compound & symmetry & case & theory & remark & result & lab value \\
\hline
In₆AsP₂Sb₃ & P31m & (101̄0) facet, 13.4 Å thick & WC & - & electron affinity (EA) 4.14 eV & - \\
Cu2NiSn & Pmn21 & (100) surface, 8.5 Å film & DFT (PBE) & doubtful: it includes the strain energy of another functional's geometry & surface formation energy 1.13 J/m2 & - \\
CdI2-type hafnium(IV) sulfide & - & free-standing 2D crystal, 5L & hybrid DFT (HSE06) & - & VBM depth below vacuum 6.79 eV & - \\
ordered AlSe₀.₅S₀.₅ & P3m1 & Br_S (site 2 of 4), substitution level 1/12 & r2SCAN+D3(BJ) & doubtful: the moment doesn't fit the electron count, so bands are partly filled on this k-mesh & total spin magnetic moment of the cell 0.611 μ_B; maximum spin magnetic moment on a single atom 0.024 μ_B & - \\
Ti2GaAs3 & P-6m2 & Be substituting for Ga, 1 in 4 & DFT (PBE) & - & mean density of states in a window of roughly ±0.4 eV centred on E_F 0.565 states/eV per atom & - \\
FeSb2 & Pnnm & (010) surface, 13.0 Å film & PET-OMat-S (machine-learned potential) & - & surface formation energy 0.88 J/m2 & - \\
SnSi₅C₆ & P3m1 & Liᵢ⁰, calculated in a cell of 48 atoms & DFT (PBEsol) & - & maximum host-atom displacement 0.098 Å & - \\
Ta3NbS8 & - & sheet & DFT (PBEsol) & - & electron work function 6.02 eV & - \\
ordered Si₀.₅Ge₀.₅ & Imm2 & Bi_Ge, substitution level 1/16 & MACE-MPA-0 (machine-learned potential) & - & substitutional energy 0.80 eV & - \\
MoSSe & P3̄m1 & - & PBE0@PBE & - & calculated bandgap energy 1.32 eV & MoSSe (P3m1): optical gap = 1.68 eV (film, 1 layer, photoluminescence) \\
C54 titanium disilicide & - & (1 0 0) facet, 7.2 Å thick & DFT (LDA) & - & mean density of states in a window of roughly ±0.2 eV centred on E_F 0.663 states/eV per atom & - \\
gallium(III) phosphate & I4̄ & (1 0 0) facet, 9.9 Å thick & DFT (PBE) & doubtful: it includes the strain energy of another functional's geometry & surface formation energy 0.86 J/m2 & - \\
zinc-blende BP & F-43m & - & DFT (PBEsol) & - & lattice constant a 4.521 Å; density 3.003 g cm⁻³; average nearest-neighbor distance 1.958 Å; mean separation ⟨d⟩ between phosphorus and its 4 closest neighbors 1.958 Å & a = 4.537 Å (zinc blende), density = 2.97 g/cm³ (cubic, theoretical density) \\
GeSi3 & P-4m2 & B substituting for Si (next to 4 Si), 1 in 24 & DFT (LDA) & - & calculated electronic gap between occupied and empty levels 0.000 eV & - \\
ordered W₀.₅Mo₀.₅SeTe & P6̄m2 & v_W⁰, calculated in a cell of 24 atoms & PBE0 & doubtful: the moment doesn't fit the electron count, so bands are partly filled on this k-mesh & calculated electronic gap between occupied and empty levels 0.000 eV; total spin magnetic moment of the cell 1.501 μ_B; maximum spin magnetic moment on a single atom 0.201 μ_B & - \\
Na₆S₅O & P31m & v_S⁰ (site 2 of 3), 36-site supercell, all Δμ = 0 relative to the elemental phases & r2SCAN+D3(BJ)-ATM & - & formation enthalpy 0.51 eV & - \\
BeZnO2 & P3m1 & - & DFT (PBE) & - & volume per atom 9.5 Å³/atom & - \\
fcc copper & - & (1 1 0) facet, 7.6 Å thick & EAM (force field) & - & surface formation energy 1.48 J/m2 & Cu (Fm-3m): mean surface energy = 1.67 J/m² (solid-vapour, used for boundary data at 1065 C) \\
VGe2 & P6222 & (0001) surface, 10.9 Å film & DFT (PBEsol) & - & surface formation energy 1.77 J/m2 & - \\
Ag5Al & P2/m & - & DFT (LDA) & - & mean density of states in a window of roughly ±0.4 eV centred on E_F 0.295 states/eV per atom & - \\
ordered GaAs₀.₈Sb₀.₂ & Cm & Te_As (site 3 of 4), substitution level 1/12 & DFT (PBEsol) & doubtful & substitutional energy 0.77 eV & - \\
YMnAl & - & (100)-oriented film, thickness t ≈ 10 Å (ordered-cell indices), Pb substitution at the outermost Al sites & DFT (PBE) & - & mean density of states in a window of roughly ±0.2 eV centred on E_F 0.945 states/eV per atom; spin polarization near the Fermi level -20.93 %; maximum spin magnetic moment on a single atom 2.729 μ_B & - \\
Ga4N3As & Amm2 & - & DFT (LDA) & - & calculated bandgap energy 0.00 eV & - \\
Mo₂Ta₂CN₃ & P3m1 & Mo_Ta⁰ (next to 6 N), calculated in a cell of 32 atoms & DFT (PBE) & - & average nearest-neighbor outward relaxation at the defect site -0.007 Å; maximum host-atom displacement 0.084 Å & - \\
Zr₄Ti₄N₅ & P4̄m2 & vanadium-on-titanium substitution (site 1 of 2), substitution level 1/8 & DFT (r2SCAN) & - & substitutional energy 0.71 eV & - \\
YAuH2O4 & Pm & - & DFT (PBE) & doubtful: the cell and its end members may not have kept one structure & YHO₂–AuHO₂ mixing energy (Pmn21 endmembers as reference) 76.97 meV atom⁻¹ & - \\
copper antimony disulphide & Pnma & Se_S (3-fold site), substitution level 1/16 & DFT (PBEsol) & - & calculated largest energy gap near the Fermi level 0.581 eV; calculated electronic gap between occupied and empty levels 0.581 eV & CuSbS2 (Pnma): optical gap = 1.4 eV (taken as an indirect edge, at an unstated temperature, by diffuse reflectance, on a powder) \\
NbMoN2 & Pmm2 & - & SevenNet-l3i5 (machine-learned potential) & - & formation enthalpy -0.70 eV atom⁻¹ & - \\
indium mononitride & F4̄3m & - & DFT (PBE) & doubtful & arithmetic mean of the Voigt and Reuss shear moduli 49.63 GPa; E_Hill 130.9 GPa; elastic constant C11 155.9 GPa; elastic constant C12 102.9 GPa; elastic constant C44 75.41 GPa; VRH Poisson's ratio 0.319 & - \\
Li3In & I4/mmm & neutral Li vacancy (site 2 of 2), 32-atom cell, Li-rich & PET-MAD-S 1.6 (machine-learned potential) & - & formation enthalpy 0.98 eV & - \\
ordered W₀.₇₅Mo₀.₂₅S₁.₅Se₀.₅ & Cm & - & PBE+D3(BJ) & - & calculated largest energy gap near the Fermi level 0.822 eV; calculated electronic gap between occupied and empty levels 0.822 eV & - \\
zinc-blende InP & F-43m & (110) surface, 6.3 Å film & PBE+D3 & - & electron affinity (EA) 4.49 eV & electron affinity = 4.4 eV ((110) face, derived from the photoelectric threshold) \\